[r2SCAN meta-GGA] CrFe2Ni5 (space group I4/mmm), -3% (001) biaxial strain (remark: doubtful: it relaxed to a cell whose proportions differ from the given one's by over 8%): magnetic moment = 1.5 μB/atom
[r2SCAN meta-GGA] Al2BaO6Zr (space group R-3): median energy of the optical transitions = 10.50 eV
[DFT (PBEsol)] CuNi2Sn4 (space group R-3m): volume = 18 Å³/atom
[DFT (PBEsol)] CrIr2Ni9 (space group P4/mmm): density of states within about 0.4 eV of the Fermi level = 1.608 states/eV per atom, spin polarisation near the Fermi level = 12.83 %, shear modulus (Hill average) = 115.9 GPa, Young's modulus (Hill average) = 301.6 GPa, elastic constant C11 = 354.4 GPa, elastic constant C12 = 206.3 GPa
[rVV10] Fe3S2Sn (space group P6_3/mmc): computed band gap = 0.0 eV
[r2SCAN meta-GGA] hexagonal Pt2Si, [1-100]–[0001] shear strain: +2.25%: mean distance to the nearest neighbour = 2.413 Å, shortest distance from Pt to its first shell of neighbours = 2.366 Å, longest distance from Pt to its first shell of neighbours = 2.892 Å
[r2SCAN meta-GGA] CdLi4N2 (space group C2/m), +2.4% (0001) biaxial strain: volume = 11 Å³/atom
[GAM] Cs2H6Si (space group Fm-3m): bulk modulus = 16 GPa
[r2SCAN meta-GGA] Al5As3N7P (space group P3m1), in the unit cell of In3Al5N7P: mean distance to the nearest neighbour = 1.970 Å, mean distance from the As site to its first shell of neighbours = 2.174 Å
[DFT (PBEsol)] As3B4Sb (space group P-43m): volume = 15 Å³/atom
[DFT (PBEsol)] CuV (space group P4/mmm): density of states within about 0.2 eV of the Fermi level = 1.088 states/eV per atom, mean Fermi velocity = 4.043 10⁵ m/s, elastic constant C11 = 332.1 GPa, elastic constant C12 = 70.74 GPa, elastic constant C13 = 157.4 GPa, elastic constant C33 = 249.3 GPa
[r2SCAN-L] BiIn (space group Fm-3m): volume = 31 Å³/atom [measured: BiIn (P4/nmm): volume = 29.88 Å³/atom (diffraction)]
[WC] Ga6Pd (space group P4/mmm): density of states within about 0.2 eV of the Fermi level = 0.335 states/eV per atom
[rev-vdW-DF2] NbSe4Te2V2 (space group P3m1), ↑↓↑↓ spin stacking of (11-20) planes: density = 6.470 g/cm³, mean distance to the nearest neighbour = 2.594 Å
[WC] Nb3CrC3 (space group R3m): density of states within about 0.2 eV of the Fermi level = 0.306 states/eV per atom
[MACE-MPA-0 (machine-learned potential)] SnSbO4 (space group I-4m2): elastic constant C44 = 14.79 GPa, Poisson's ratio (Hill average) = 0.392, longitudinal speed of sound in a polycrystal = 5.417 km/s, transverse speed of sound in a polycrystal = 2.282 km/s, elastic Debye temperature = 312.0 K
[DFT (PBEsol)] LuBiO4 (space group I41/amd) (remark: without LO-TO splitting): highest zone-center phonon = 679 cm-1
[PET-OMAD-S (machine-learned potential)] HfMo2Si2C5 (space group P3m1): shear modulus (Hill average) = 79.60 GPa, Young's modulus (Hill average) = 210.2 GPa, elastic constant C11 = 336.5 GPa, elastic constant C12 = 190.4 GPa, elastic constant C13 = 103.2 GPa, elastic constant C33 = 306.6 GPa
[HSE06+D3(BJ)] HfTiS3Se (space group Cm) (remark: doubtful: it includes the strain energy of another functional's geometry): formation energy = -1.6 eV/atom
[BLYP] FeMn4 (space group I4/m) (remark: doubtful: it includes the strain energy of another functional's geometry): formation energy = 0.1 eV/atom
[AM05] ordered Hf0.5Zr0.5PtPd2 (space group P4/mmm), ε_biax = +1.6% in the (110) plane, all other strains zero (remark: doubtful: the average over energy may be far from the value at the Fermi level itself, and can even change the other way): density of states within about 0.2 eV of the Fermi level = 0.335 states/eV per atom
[r2SCAN meta-GGA] Co2WZn (space group P4/mmm), -0.8% (001) biaxial strain: lattice constant a = 2.681 Å, lattice constant c = 6.710 Å, density = 12.64 g/cm³, mean distance to the nearest neighbour = 2.510 Å, shortest distance from Zn to its first shell of neighbours = 2.489 Å, longest distance from Zn to its first shell of neighbours = 2.681 Å
[HSE06 hybrid DFT] CrRuV6 (space group P4/mmm) (remark: doubtful: it includes the strain energy of another functional's geometry): formation energy = -0.1 eV/atom
[BLYP] FeNi2Ta (space group P4/mmm): computed band gap = 0.0 eV
[PET-MAD-S 1.6 (machine-learned potential)] FH4Na5 (space group R-3m), -0.5% (0001) biaxial strain: energy relative to the unstrained cell = 0.129 meV/atom, mean in-plane stress, positive in tension = -0.316 GPa
[HSE06+D3] MgAl2SnO6 (space group P-3m1), at 6 GPa: computed band gap = 1.7 eV
[HSE06 hybrid DFT] HfPbS3 (space group R3c): volume = 24 Å³/atom [measured: HfPbS3 (Pnma): volume = 23.40 Å³/atom (diffraction)]
[DFT-LDA] IO6SrTl (space group P312) (remark: doubtful): hole mass (harmonic mean over directions) = 5.795 m_e
[optPBE-vdW] CaGa2Sb (space group P4/mmm): formation energy = -0.4 eV/atom
[TM] La2LiMgRh2Si4 (space group C222): density of states within about 0.2 eV of the Fermi level = 0.628 states/eV per atom
[HSE06 hybrid DFT] LiMoNaO4 (space group I-4): volume = 16 Å³/atom
[DFT-LDA] Ga6NP5 (space group P3m1): computed band gap = 0.0 eV